Q: What does MACE-MPA-0 (machine-learned potential) give for TaTi2C2N [P3m1, No. 156]?
A: The bulk modulus B0 is 286 GPa.

Task: estimate the GGA-PBEsol result for ordered K0.5Li0.5MgAs [P4mm, No. 99] (remark: doubtful).
Answer: directionally averaged hole effective mass (harmonic mean) 0.558 m_0

Task: estimate the PET-OMat-S (machine-learned potential) result for Mo2GaC [R3m, No. 160].
Answer: bulk modulus B0 183 GPa

Task: estimate the BLYP result for ScV3O6 [R3, No. 146] (remark: doubtful: it includes the strain energy of another functional's geometry).
Answer: ΔEf -2.80 eV per atom

Q: What does r2SCAN+rVV10 give for ordered Sn0.6Ge0.4S2 [P-3m1, No. 164] (-0.8% biaxial strain in the (0001) plane)?
A: The elastic strain energy is 1.540 meV/atom and the mean biaxial stress (tension positive) is -1.443 GPa.

Q: What does PET-OMat-S (machine-learned potential) give for Zr3IrZnNiAl3 [P-6, No. 174] (remark: doubtful: it relaxed to a cell whose proportions differ from the given one's by over 8%)?
A: The isotropic shear modulus μ (Hill approximation) is 50.35 GPa, the isotropic Young's modulus in the Voigt–Reuss–Hill (VRH) scheme is 133.4 GPa, the C11 is 199.6 GPa, the C12 is 60.81 GPa, the C13 is 119.9 GPa and the C33 is 139.0 GPa.

Q: What does rSCAN give for Ca2In [I4/mmm]?
A: The volume is 33.4 Å³ per atom.
Experiment gives Ca2In (Pnma) a volume of 32.53 Å³/atom (diffraction).

Task: estimate the HISS result for Hf2Al [Amm2, No. 38].
Answer: volume 20.4 Å³ per atom